Simulation summary

## monoclinic KNaTl2Br4 (space group P2/m)
MACE-MPA-0 (machine-learned potential) results
shear modulus (Hill average): 7.20 GPa
Young's modulus (Hill average): 19.08 GPa
Poisson's ratio (Hill average): 0.325
longitudinal speed of sound in a polycrystal: 2.463 km/s
transverse speed of sound in a polycrystal: 1.254 km/s
elastic Debye temperature: 126.9 K

## monoclinic copper scandium oxide (space group C2/m)
PBEsol results
remark: doubtful: it relaxed to a cell whose proportions differ from the given one's by over 8%
shear modulus (Hill average): 46.20 GPa
Young's modulus (Hill average): 125.6 GPa
elastic constant C11: 217.1 GPa
elastic constant C12: 72.22 GPa
elastic constant C13: 108.8 GPa
elastic constant C33: 392.3 GPa

## YSc6GaN8 (space group Cmmm)
PET-MAD-S 1.6 (machine-learned potential) results
shear modulus (Hill average): 138.8 GPa
Young's modulus (Hill average): 334.4 GPa
Poisson's ratio (Hill average): 0.205
longitudinal speed of sound in a polycrystal: 8.761 km/s
transverse speed of sound in a polycrystal: 5.339 km/s
elastic Debye temperature: 777.4 K

## Li2NbBiO6 (space group R-3)
SevenNet-0 (machine-learned potential) results
shear modulus (Hill average): 57.97 GPa
Young's modulus (Hill average): 144.0 GPa
elastic constant C11: 172.0 GPa
elastic constant C12: 47.58 GPa
elastic constant C13: 60.34 GPa
elastic constant C33: 158.5 GPa

## orthorhombic CsKZnSiTe4 (space group I222)
PET-OMat-S+D3(BJ) (machine-learned potential) results
shear modulus (Hill average): 11.11 GPa
Young's modulus (Hill average): 28.45 GPa
highest zone-centre vibration of the computed cell: 353.0 cm⁻¹
energy of mixing from Cs2ZnSiTe4 and K2ZnSiTe4 in the I-42m structure: 11.43 meV/atom
Poisson's ratio (Hill average): 0.280
longitudinal speed of sound in a polycrystal: 2.745 km/s

## rhombohedral CoPtBr6 (space group R-3)
PBEsol results
shear modulus (Hill average): 22.51 GPa
Young's modulus (Hill average): 56.01 GPa
elastic constant C11: 58.03 GPa
elastic constant C12: 14.46 GPa
elastic constant C13: 29.36 GPa
elastic constant C33: 75.82 GPa

## orthorhombic TiIrSi2 (space group Pmn21)
PET-OMat-S (machine-learned potential) results
shear modulus (Hill average): 34.01 GPa
Young's modulus (Hill average): 95.79 GPa
Poisson's ratio (Hill average): 0.408
longitudinal speed of sound in a polycrystal: 5.042 km/s
transverse speed of sound in a polycrystal: 1.984 km/s
elastic Debye temperature: 276.2 K

## RbNa2P (space group Pmmn)
AM05 results
shear modulus (Hill average): 9.19 GPa
Young's modulus (Hill average): 23.11 GPa
Poisson's ratio (Hill average): 0.258
longitudinal speed of sound in a polycrystal: 3.537 km/s
transverse speed of sound in a polycrystal: 2.021 km/s

## Cd5ZnS4Se2 (space group P3m1)
Stillinger-Weber (force field) results
shear modulus (Hill average): 37.08 GPa
Young's modulus (Hill average): 93.38 GPa
elastic constant C11: 117.2 GPa
elastic constant C12: 40.09 GPa
elastic constant C13: 36.41 GPa
elastic constant C33: 121.0 GPa

## Co7Al (space group Fm-3m)
PET-OMat-S (machine-learned potential) results
shear modulus (Hill average): 75.68 GPa
Young's modulus (Hill average): 194.3 GPa
elastic constant C11: 201.8 GPa
elastic constant C12: 123.8 GPa
elastic constant C44: 117.7 GPa
Poisson's ratio (Hill average): 0.284

## tetragonal TiNi2P2 (space group I4/mmm)
PET-OMat-S (machine-learned potential) results
shear modulus (Hill average): 48.17 GPa
Young's modulus (Hill average): 132.8 GPa
elastic constant C11: 284.4 GPa
elastic constant C12: 115.5 GPa
elastic constant C13: 139.1 GPa
elastic constant C33: 286.3 GPa

## monoclinic Hg5SSeTe3 (space group Cm)
Stillinger-Weber (force field) results
shear modulus (Hill average): 16.43 GPa
Young's modulus (Hill average): 44.26 GPa
highest zone-centre vibration of the computed cell: 325.6 cm⁻¹
Poisson's ratio (Hill average): 0.347
longitudinal speed of sound in a polycrystal: 2.939 km/s
transverse speed of sound in a polycrystal: 1.423 km/s

## orthorhombic barium tin oxide (space group Cmcm)
PET-OMAD-S (machine-learned potential) results
shear modulus (Hill average): 63.45 GPa
Young's modulus (Hill average): 162.6 GPa
Poisson's ratio (Hill average): 0.281
longitudinal speed of sound in a polycrystal: 5.467 km/s
transverse speed of sound in a polycrystal: 3.015 km/s
elastic Debye temperature: 410.5 K
experiment: BaSnO3 (Pm-3m): Young's modulus 244 GPa (powder, ultrasonic pulse-echo), transverse speed of sound 3.814 km/s (polycrystal, 95% dense, ultrasonic pulse-echo); BaSnO3 (cubic, Pm-3m): shear modulus 99.9 GPa (ceramic, 298 K, about 95% dense), Poisson's ratio 0.22 (ceramic, 298 K, about 95% dense, derived from measured E and G), longitudinal speed of sound 6150 m/s (single crystal, 298 K, flux-grown), Debye temperature 522 K (ceramic, from elastic constants, about 95% dense, ultrasonic pulse-echo)

## YAuInAl4 (space group P4/mmm)
SevenNet-l3i5 (machine-learned potential) results
shear modulus (Hill average): 21.70 GPa
Young's modulus (Hill average): 59.62 GPa
elastic constant C11: 121.1 GPa
elastic constant C12: 58.65 GPa
elastic constant C13: 62.33 GPa
elastic constant C33: 100.4 GPa

## InSnSb2 (space group R-3m)
PET-OMat-S (machine-learned potential) results
shear modulus (Hill average): 16.59 GPa
Young's modulus (Hill average): 45.06 GPa
elastic constant C11: 75.48 GPa
elastic constant C12: 33.83 GPa
elastic constant C13: 48.27 GPa
elastic constant C33: 63.50 GPa

## SrYAlGa3 (space group R3m)
SevenNet-l3i5 (machine-learned potential) results
shear modulus (Hill average): 20.45 GPa
Young's modulus (Hill average): 55.16 GPa
highest zone-centre vibration of the computed cell: 238.6 cm⁻¹
energy of mixing from SrYAl4 and SrYGa4 in the F-43m structure: -14.44 meV/atom
Poisson's ratio (Hill average): 0.348
longitudinal speed of sound in a polycrystal: 4.075 km/s

## BeCd3S2Te2 (space group R3m)
PET-OMat-S (machine-learned potential) results
shear modulus (Hill average): 17.67 GPa
Young's modulus (Hill average): 47.00 GPa
elastic constant C11: 70.44 GPa
elastic constant C12: 30.79 GPa
elastic constant C13: 30.59 GPa
elastic constant C33: 92.57 GPa

## HfTi2GaB (space group P4/mmm)
PET-OMat-S (machine-learned potential) results
shear modulus (Hill average): 86.86 GPa
Young's modulus (Hill average): 212.7 GPa
elastic constant C11: 275.4 GPa
elastic constant C12: 60.93 GPa
elastic constant C13: 45.00 GPa
elastic constant C33: 304.7 GPa

## NbRu2Cu (space group P4/mmm)
PET-OMat-S (machine-learned potential) results
shear modulus (Hill average): 102.3 GPa
Young's modulus (Hill average): 265.2 GPa
elastic constant C11: 311.8 GPa
elastic constant C12: 137.9 GPa
elastic constant C13: 190.0 GPa
elastic constant C33: 294.8 GPa

## cubic CsLiTeO4 (space group F-43m)
AM05 results
shear modulus (Hill average): 10.52 GPa
Young's modulus (Hill average): 28.19 GPa
elastic constant C11: 35.38 GPa
elastic constant C12: 26.41 GPa
elastic constant C44: 18.38 GPa

## tetragonal Cs2HgTe2 (space group I4/mmm)
MACE-MPA-0 (machine-learned potential) results
remark: doubtful: it relaxed to a cell whose proportions differ from the given one's by over 8%
shear modulus (Hill average): 4.26 GPa
Young's modulus (Hill average): 10.87 GPa
elastic constant C11: 17.06 GPa
elastic constant C12: 10.72 GPa
elastic constant C13: 3.56 GPa
elastic constant C33: 9.75 GPa

## hexagonal Cu5Ag (space group P-6m2)
EAM (force field) results
shear modulus (Hill average): 22.32 GPa
Young's modulus (Hill average): 62.92 GPa
elastic constant C11: 140.4 GPa
elastic constant C12: 109.1 GPa
elastic constant C13: 83.31 GPa
elastic constant C33: 217.2 GPa

## cubic Nb7Ge (space group Pm-3)
PET-OMat-S (machine-learned potential) results
shear modulus (Hill average): 55.78 GPa
Young's modulus (Hill average): 150.2 GPa
elastic constant C11: 265.3 GPa
elastic constant C12: 111.6 GPa
elastic constant C44: 44.91 GPa
Poisson's ratio (Hill average): 0.346

## monoclinic CsRbCu2BrCl3 (space group Cm)
PET-MAD-S 1.6 (machine-learned potential) results
shear modulus (Hill average): 8.76 GPa
Young's modulus (Hill average): 23.48 GPa
Poisson's ratio (Hill average): 0.340
longitudinal speed of sound in a polycrystal: 3.044 km/s
transverse speed of sound in a polycrystal: 1.500 km/s
elastic Debye temperature: 164.4 K